HSE gives CdMgSe2 (#36) a computed E_gap of 1.5 eV. r²SCAN gives Be4Zn2Se5Te (#156) an E_f of -0.8 eV per atom. LDA predicts that LiVRuSi (#216) (remark: doubtful: the gap is so narrow that the bands may be crossed or inverted) has a computed E_gap of 0.0 eV. SCAN predicts that Cs3Na3P2 (P3m1) (remark: doubtful: it includes the strain energy of another functional's geometry) has an E_f of -0.3 eV per atom. TPSSh predicts that Mg2SiO4 (#164) has a computed direct gap E_g,dir of 6.007 eV and a median ħω of optical transitions of 13.65 eV. Experiment gives Mg2SiO4 (forsterite, Pnma) a band gap of 8.7 eV (300 K, normal-incidence specular reflectance). HSE06@PBE gives MgZnO2 (#166) a computed direct gap E_g,dir of 4.874 eV. Experimentally, MgZnO2 (alloy, P63mc) has a band gap of 4.5 eV (film). r²SCAN gives ZnGaF5 (Immm) a hole effective mass (harmonic mean over directions) of 1.801 m_e. HSE gives Li6UO6 (#166) (+1% biaxial strain parallel to (0001)) a computed E_gap of 4.1 eV.